Computed values

WMo2 in Fmmm, (100) plane strained biaxially by -1%; DFT (PBE); volume: 15.7 Å³/atom
ZrS2 in Fm-3m; DFT (r2SCAN); volume: 20.4 Å³/atom
B4N3Sb in P-6m2; PBE+D3(BJ); volume: 12.8 Å³/atom
Au2Pb in Fd-3m, (110) plane strained biaxially by +1.2%; SevenNet-0 (machine-learned potential); volume: 22.4 Å³/atom; vs observed: unstrained Au2Pb (Fd-3m): volume 20.75 Å³/atom (diffraction)
PbSn4Te5 in I4/mmm, uniaxial [100] strain of +3%; DFT (PBEsol); volume: 32.0 Å³/atom
Hf2N2O in I4/mmm; DFT (PBE); volume: 17.1 Å³/atom
AgAl in Cmmm, pressure: 10 GPa; DFT (LDA); volume: 14.8 Å³/atom; vs observed: AgAl (R-3m) at ambient pressure: volume 17.18 Å³/atom (diffraction)
W5Mo2C7 in Cm, uniaxial [001] strain of +2.4%; DFT (r2SCAN); volume: 10.5 Å³/atom
Zr2N2S in P63/mmc, +3% uniaxial strain along [1-100]; DFT (LDA); volume: 14.1 Å³/atom; vs observed: unstrained Zr2N2S (P63/mmc): volume 14.47 Å³/atom (diffraction)
Li2TaNbO6 in C2, uniaxial [010] strain of +1%; MACE-MPA-0 (machine-learned potential); volume: 12.8 Å³/atom
Ti3B2Si in P63/mmc, (0001) plane strained biaxially by +0.8%; DFT (PBE); volume: 13.3 Å³/atom
Ce2AuO4 in I4/mmm; SevenNet-l3i5 (machine-learned potential); volume: 14.7 Å³/atom
cubic perovskite PbHfO3; vdW-DF-C09; volume: 14.1 Å³/atom; vs observed: PbHfO3 (Pbam): volume 14.10 Å³/atom (100 K, diffraction)
cobalt blue (CoAl2O4); CHGNet 0.3.0 (machine-learned potential); volume: 9.8 Å³/atom
YCu in Pm-3m; DFT (r2SCAN); volume: 20.8 Å³/atom
ScGaAs2 in P3m1, pressure: 4 GPa; PET-OMat-S (machine-learned potential); volume: 24.7 Å³/atom